DFT results

NbVO2(AsO4)2 in P4/n
functional: r2SCAN+D4
V/N: 11.9 Å^3/atom

zinc beryllium oxide ZnBeO<sub>2</sub> in Pmc2<sub>1</sub>
functional: DFT-r2SCAN
V/N: 9.1 Å^3/atom

ordered In<sub>0.5</sub>Ga<sub>0.5</sub>Te in Cm
functional: DFT-r2SCAN
V/N: 34.8 Å^3/atom

intermetallic Y<sub>5</sub>Au<sub>2</sub>Bi in I4/mcm
functional: r2SCAN+rVV10
V/N: 26.8 Å^3/atom

Ag2Te3O8 in P-1
functional: DFT-r2SCAN
V/N: 15.0 Å^3/atom

elpasolite cesium sodium bismuth chloride
functional: r2SCAN+rVV10
V/N: 31.2 Å^3/atom
lab value: volume 31.87 Å³/atom (298 K, diffraction)

lead oxide Pb<sub>5</sub>O<sub>8</sub> in C2/m
functional: r2SCANh
V/N: 16.8 Å^3/atom

In<sub>3</sub>AsTe<sub>3</sub> in I-43m
functional: r2SCAN+rVV10
V/N: 33.6 Å^3/atom

potassium hafnium oxide KHfO<sub>3</sub> in Pm-3m
functional: DFT-r2SCAN
V/N: 14.3 Å^3/atom

Cu<sub>2</sub>MgBeAl<sub>2</sub>Te<sub>4</sub>Se<sub>2</sub> in P2
functional: DFT-HSE06
V/N: 25.5 Å^3/atom

intermetallic Fe<sub>2</sub>NiPd in Pmma
functional: DFT-r2SCAN
V/N: 12.4 Å^3/atom

scandium titanium oxide Sc<sub>2</sub>TiO<sub>5</sub> in P2<sub>1</sub>/m
functional: DFT-HSE06
V/N: 12.4 Å^3/atom

iron cobalt germanide Fe<sub>5</sub>Co<sub>4</sub>Ge in Cmmm
functional: DFT-r2SCAN
V/N: 11.6 Å^3/atom

ordered Hg<sub>0.75</sub>Cd<sub>0.25</sub>Te in P-43m
functional: r2SCAN+rVV10
V/N: 34.7 Å^3/atom

magnesium mercury rhenium telluride Mg<sub>7</sub>Hg<sub>6</sub>ReTe<sub>14</sub> in R3
functional: r2SCAN+rVV10
V/N: 33.8 Å^3/atom

AsPSe<sub>3</sub> in P2<sub>1</sub>/c
functional: r2SCAN+D4
V/N: 27.2 Å^3/atom